formula	symmetry	system	method	remark	result	experiment
PtNiGeSi	Pm	+1.2% biaxial strain in the (001) plane	PBE	-	average DOS within approximately ±0.2 eV of the Fermi level 0.350 states/eV per atom; strain energy E_s 2.810 meV per atom; avg. in-plane stress (+ = tension) 2.576 GPa	-
ordered Zr0.5Ti0.5N	P-6m2	ε_biax = +1.5% in the (0001) plane, all other strains zero	PBE	-	average DOS within approximately ±0.2 eV of the Fermi level 0.269 states/eV per atom	-
zirconium silicide (ZrSi2)	Fm-3m	-	PBEsol	-	average DOS within approximately ±0.2 eV of the Fermi level 0.938 states/eV per atom; average Fermi velocity 4.642 10⁵ m/s	-
SrAg2Si2	I4/mmm	-	LDA	-	average DOS within approximately ±0.2 eV of the Fermi level 0.291 states/eV per atom	-
lanthanum platinum silicide (LaPt2Si)	R-3m	constrained to the LaNi2Si lattice	PW91	-	average DOS within approximately ±0.2 eV of the Fermi level 0.471 states/eV per atom; average Fermi velocity 6.339 10⁵ m/s	-
Ta3WC2N2	Cm	-	TPSS	-	average DOS within approximately ±0.2 eV of the Fermi level 0.387 states/eV per atom	-
strontium cadmium sulfide (SrCd2S3)	Cmmm	-	revPBE	-	average DOS within approximately ±0.2 eV of the Fermi level 0.114 states/eV per atom	-
CoPd	R-3m	-1.5% uniaxial strain along [0001]	RPBE	-	average DOS within approximately ±0.2 eV of the Fermi level 1.081 states/eV per atom; average Fermi velocity 3.539 10⁵ m/s; spin polarization near the Fermi level -75.61 %; max. atomic spin moment m_s 1.898 Bohr magnetons	unstrained Co0.5Pd0.5 (alloy, Fm-3m): ordered moment = 1.97 μB (for Co, magnetic diffuse neutron scattering)
InBN2	P-6m2	on the lattice of GaBN2	rev-vdW-DF2	-	average DOS within approximately ±0.2 eV of the Fermi level 0.171 states/eV per atom; average Fermi velocity 3.466 10⁵ m/s	-
intermetallic PtCd2	Fm-3m	constrained to the PtGa2 lattice	r2SCAN+SOC	-	average DOS within approximately ±0.2 eV of the Fermi level 0.308 states/eV per atom; average Fermi velocity 10.77 10⁵ m/s	-
HfTa2C3	I4/mmm	+0.8% uniaxial strain along [100]	PBEsol	-	average DOS within approximately ±0.2 eV of the Fermi level 0.287 states/eV per atom; strain energy E_s 1.072 meV per atom; tension-positive uniaxial stress 3.692 GPa	-
La2FeNiGa4	Amm2	+3.6% biaxial strain in the (001) plane	WC	-	average DOS within approximately ±0.2 eV of the Fermi level 0.759 states/eV per atom; spin polarization near the Fermi level -2.58 %; max. atomic spin moment m_s 2.026 Bohr magnetons	-
TaMoSe2Te2	P3m1	(0001) biaxial strain, ε = +0.8%	TPSS	-	average DOS within approximately ±0.2 eV of the Fermi level 0.513 states/eV per atom	-
InGaAsSb	R3m	(0001) biaxial strain, ε = +1.2%	PBE+D3(BJ)	-	average DOS within approximately ±0.2 eV of the Fermi level 0.107 states/eV per atom; strain energy E_s 2.356 meV per atom; avg. in-plane stress (+ = tension) 1.094 GPa	-
A15 Mo3Ga	-	-	PBE	-	average DOS within approximately ±0.2 eV of the Fermi level 0.459 states/eV per atom	-
intermetallic BaPt5	P6/mmm	ε_biax = +1% in the (11-20) plane, all other strains zero	PBEsol	-	average DOS within approximately ±0.2 eV of the Fermi level 0.641 states/eV per atom; strain energy E_s 4.994 meV per atom; avg. in-plane stress (+ = tension) 4.004 GPa	-
ordered RuCl1.5Br1.5	Amm2	(001) biaxial strain, ε = +0.8%	r2SCAN+rVV10	-	average DOS within approximately ±0.2 eV of the Fermi level 0.734 states/eV per atom	-
hcp In	-	hexagonal close-packed starting structure	PBEsol	-	average DOS within approximately ±0.2 eV of the Fermi level 0.470 states/eV per atom; G_VRH 3.15 GPa; Young's modulus (Voigt–Reuss–Hill average) 9.24 GPa; E − E_bcc -5.06 meV per atom; Poisson's ratio (Hill) 0.465; polycrystalline longitudinal elastic wave velocity v_l 2.544 km/s	In (I4/mmm): Young's modulus = 10.7 GPa (298 K), longitudinal speed of sound = 2.46 km/s (298 K); In (body-centered tetragonal, I4/mmm): Poisson's ratio = 0.441 (293 K); In (tetragonal, I4/mmm): shear modulus = 3.8 GPa
Sn2C3Si3	Cm	uniaxial strain ε = +1.5% along [001]	PBEsol	-	average DOS within approximately ±0.2 eV of the Fermi level 0.185 states/eV per atom; strain energy E_s 1.860 meV per atom; tension-positive uniaxial stress 2.251 GPa	-
chromium hydride (CrH2)	Fm-3m	-	LDA	not the ground state	average DOS within approximately ±0.2 eV of the Fermi level 0.642 states/eV per atom; average Fermi velocity 3.346 10⁵ m/s	-
Ta2VC3	I4/mmm	+1.5% biaxial strain in the (001) plane	LDA	-	average DOS within approximately ±0.2 eV of the Fermi level 0.437 states/eV per atom; strain energy E_s 12.13 meV per atom; avg. in-plane stress (+ = tension) 11.86 GPa	-
CdPb3SeTe3	P4/mmm	-	r2SCAN	doubtful	average DOS within approximately ±0.2 eV of the Fermi level 0.061 states/eV per atom	-
tantalum lead sulfide (TaPbS2)	P63/mmc	-	WC	-	average DOS within approximately ±0.2 eV of the Fermi level 0.328 states/eV per atom	-
WVSeTe3	P3m1	(0001) biaxial strain, ε = +2.4%	rev-vdW-DF2	-	average DOS within approximately ±0.2 eV of the Fermi level 0.229 states/eV per atom; spin polarization near the Fermi level -32.91 %; max. atomic spin moment m_s 0.905 Bohr magnetons; strain energy E_s 11.78 meV per atom; avg. in-plane stress (+ = tension) 3.272 GPa	-
CoPt3GeSi3	Pm	-	PBEsol	-	average DOS within approximately ±0.2 eV of the Fermi level 0.282 states/eV per atom	-
Be5Zn	P6/mmm	-	vdW-DF-cx	-	average DOS within approximately ±0.2 eV of the Fermi level 0.153 states/eV per atom	-
erbium arsenide (ErAs)	Fm-3m	-	MS2	-	average DOS within approximately ±0.2 eV of the Fermi level 3.503 states/eV per atom; average Fermi velocity 0.548 10⁵ m/s; spin polarization near the Fermi level -95.89 %; max. atomic spin moment m_s 2.723 Bohr magnetons	-
ordered HgSe0.5Te0.5	C2/m	-	rev-vdW-DF2	-	average DOS within approximately ±0.2 eV of the Fermi level 0.460 states/eV per atom	-
Li4Cd2CS2	P4/mmm	at 1.5 gigapascals	PBEsol	doubtful	average DOS within approximately ±0.2 eV of the Fermi level 0.218 states/eV per atom	-
intermetallic TiNbMo2	Imm2	uniaxial strain ε = +0.8% along [100]	SCAN	-	average DOS within approximately ±0.2 eV of the Fermi level 0.807 states/eV per atom; average Fermi velocity 4.353 10⁵ m/s	-
Ti6BSi2	P-62m	-	PBEsol	-	average DOS within approximately ±0.2 eV of the Fermi level 0.653 states/eV per atom	-
GePb5	P3m1	-	PBE	-	average DOS within approximately ±0.2 eV of the Fermi level 0.242 states/eV per atom	-